Computed values

Formula & Symmetry & Method & Remark & Magnetic moment [μB per atom] & experiment \\
\hline
pyrochlore Hf2Er2O7 & - & r2SCAN & 4f moments left out & 0.00 & - \\
Ga2AsSe & P4/mmm & r2SCAN & - & 0.00 & - \\
Li15Pb4 & I-43d & r2SCAN & - & 0.00 & - \\
Ni6Sc3Ge2 & Im-3m & r2SCAN & - & 0.00 & - \\
Zr15AgO32 & P1 & r2SCAN & - & 0.00 & - \\
Mn3Li4O7 & P-1 & r2SCAN+U & the magnetic order is undecided & 0.21 & - \\
CuIrLa & Imma & r2SCAN & - & 0.00 & - \\
Ga2Mo & P6_222 & r2SCAN & - & 0.00 & - \\
TiSmGe & P4/nmm & r2SCAN & 4f moments left out & 0.49 & - \\
Fe3SnGe & R-3m & r2SCAN & - & 1.43 & - \\
Cu2NiSc & R-3m & r2SCAN & - & 0.00 & - \\
Pt4Si & Cmmm & r2SCAN & - & 0.00 & - \\
CrP2 & C2/m & revTPSS & - & 0.00 & - \\
Sr3Sn2O7 & Cmcm & r2SCAN+rVV10 & - & 0.00 & - \\
K16TiSi7Se8S16 & Cm & r2SCAN+rVV10 & - & 0.00 & - \\
cubic perovskite FeSrO3 & Pm-3m & r2SCAN+U & - & 0.80 & saturation moment per atom 0.7 μB (in a saturating field, 4 K, pulsed-field magnetization along [111]) \\
Pd4S & P-42_1c & OFR2 & - & 0.00 & - \\
Rb2Gd2Sb2Se9 & C2/m & r2SCAN+rVV10 & - & 0.00 & - \\
MoBa15P48 & P1 & r2SCANh & the magnetic order is undecided & 0.03 & - \\
GaInAg2Te2Se2 & C2 & HSE06+D3 & - & 0.00 & - \\
stannite SnZnCu2Se4 & - & PBEsol & - & 0.00 & - \\
MgLi2GeO4 & Pmn2_1 & r2SCAN & - & 0.00 & - \\
delta-GaSe & P63mc & r2SCAN+D4 & - & 0.00 & - \\
AlNb3C2 & P6_3/mmc & r2SCAN & - & 0.00 & - \\